Calculated properties

1. MnPdPt2 (P4mm): DFT-LDA magnetic moment 1.01 μB per atom
2. monoclinic Ge4SSe2Te (Pm), under biaxial strain of +1% in the (001) plane: rev-vdW-DF2 lattice constant a 4.495 Å, lattice constant b 3.958 Å, lattice constant c 11.02 Å, density 5.152 g/cm³, mean distance to the nearest neighbour 2.561 Å, shortest distance from Ge to its first shell of neighbours 2.410 Å
3. orthorhombic titanium monoboride (Pnma): DFT-LDA lattice constant a 6.011 Å, lattice constant b 3.008 Å, lattice constant c 4.493 Å, density 4.797 g/cm³, mean distance to the nearest neighbour 2.052 Å, shortest distance from B to its first shell of neighbours 1.786 Å; vs experimental value: a = 6.14, b = 3.06, c = 4.57 Å (polycrystal, Debye-Scherrer X-ray powder diffraction, on the paper's own axes), density = 4.5 g/cm³
4. rhombohedral ordered SnS0.5Se0.5 (R-3m): GGA-PBE lowest optical phonon at the zone centre (negative if imaginary) -47.85 cm⁻¹